Computed values

hexagonal AsNi2Sb (P-6m2, #187) by PBE → cell volume per atom 16.4 A^3/atom
tetragonal As2BIn (P-4m2, #115) by PET-OMAD-S (machine-learned potential) → cell volume per atom 20.1 A^3/atom
hexagonal OPb (P63mc, #186) by rev-vdW-DF2 → cell volume per atom 21.6 A^3/atom [experimental value: OPb (P4/nmm): volume 19.83 Å³/atom (295 K, diffraction)]
tetragonal perovskite O3RuSr (I4/mcm, #140), +1.5% biaxial strain in the (110) plane by PBEsol → cell volume per atom 12.2 A^3/atom [experimental value: unstrained O3RuSr (Pnma): volume 12.08 Å³/atom (diffraction)]
rhombohedral Hf4N5Nb (R-3m, #166) by rev-vdW-DF2 → cell volume per atom 11.4 A^3/atom
tetragonal CdLi2O7Ta2 (I4/mmm, #139) by r2SCAN → cell volume per atom 11.6 A^3/atom
hexagonal La3O6Ti (P-62m, #189) by WC → cell volume per atom 20.1 A^3/atom
orthorhombic CuSi2Zn (Pmn21, #31) by PET-OMat-S (machine-learned potential) → cell volume per atom 15.1 A^3/atom
tetragonal CdP2Sn (P-4m2, #115), at 2 GPa by PBE → cell volume per atom 25.4 A^3/atom
Be12V (I4/mmm) by PET-OMat-S (machine-learned potential) → cell volume per atom 8.3 A^3/atom
monoclinic AgAl3 (C2/m, #12) by SevenNet-l3i5 (machine-learned potential) → cell volume per atom 16.9 A^3/atom
orthorhombic Al3HfNi3Zr2 (Amm2, #38) by MACE-MPA-0 (machine-learned potential) → cell volume per atom 15.9 A^3/atom
hexagonal B4N3P (P-6m2, #187) by MACE-MPA-0+D3(BJ) (machine-learned potential) → cell volume per atom 10.0 A^3/atom
Te2V2O9 (Fdd2), +2% biaxial strain in the (001) plane by PET-MAD-S 1.6 (machine-learned potential) → cell volume per atom 13.7 A^3/atom [experimental value: unstrained Te2V2O9 (Fdd2): volume 13.21 Å³/atom (diffraction)]
trigonal CNNb2 (P3m1, #156), -3% uniaxial strain along [1-100] by PBE → cell volume per atom 13.6 A^3/atom
cubic Cu4HN (P-43m, #215), +2.4% biaxial strain in the (001) plane by PBE+D3(BJ) → cell volume per atom 10.9 A^3/atom
GaAlO3 (R32) by MACE-MPA-0+D3(BJ) (machine-learned potential) → cell volume per atom 9.2 A^3/atom
InBi (Pmmn), -3% biaxial strain in the (001) plane by PET-OMAD-S (machine-learned potential) → cell volume per atom 28.1 A^3/atom [experimental value: unstrained InBi (P4/nmm): volume 29.88 Å³/atom (diffraction)]
trigonal AlAsIn2P2 (P3m1, #156), at 2 GPa by PBE → cell volume per atom 24.8 A^3/atom
HfSnO4 (P-3m1) by optB88-vdW → cell volume per atom 13.8 A^3/atom
Zn2SnGeO6 (R3), +1.5% biaxial strain in the (0001) plane by rigid-ion Morse (force field) → cell volume per atom 10.7 A^3/atom
rock-salt NZr (Fm-3m, #225) by PET-OMAD-S (machine-learned potential) → cell volume per atom 11.8 A^3/atom [experimental value: volume 11.99 Å³/atom (diffraction)]
hcp Ir (P63/mmc, #194), at 20 GPa by LDA → cell volume per atom 13.4 A^3/atom [experimental value: Ir (Fm-3m) at ambient pressure: volume 14.15 Å³/atom (diffraction)]
CeNiSi2 (Cmcm), -2% biaxial strain in the (001) plane by PBE → cell volume per atom 16.6 A^3/atom
monoclinic GeSi3W2 (Pm, #6), -1.5% uniaxial strain along [001] by PBEsol → cell volume per atom 13.6 A^3/atom
trigonal HfSe6TiZr (P3m1, #156) by PBE+D3(BJ) → cell volume per atom 22.9 A^3/atom
tetragonal STeZn2 (P-4m2, #115) by PET-OMAD-S (machine-learned potential) → cell volume per atom 23.4 A^3/atom
orthorhombic MgN2Si (Pna21, #33) by PBE+D4 (remark: doubtful: the cell isn't fully relaxed) → cell volume per atom 10.7 A^3/atom
orthorhombic NbO6Pb2Sc (Amm2, #38) by MACE-MPA-0 (machine-learned potential) → cell volume per atom 14.5 A^3/atom
rhombohedral GaInLa2O6 (R-3, #148) by r2SCAN → cell volume per atom 12.9 A^3/atom
orthorhombic AuCsSe (Cmcm, #63), +0.75% biaxial strain in the (001) plane by PBEsol → cell volume per atom 35.7 A^3/atom [experimental value: unstrained AuCsSe (Cmcm): volume 35.34 Å³/atom (diffraction)]
trigonal AlInN2 (P3m1, #156), -1.5% uniaxial strain along [0001] by PET-OMat-S (machine-learned potential) → cell volume per atom 13.1 A^3/atom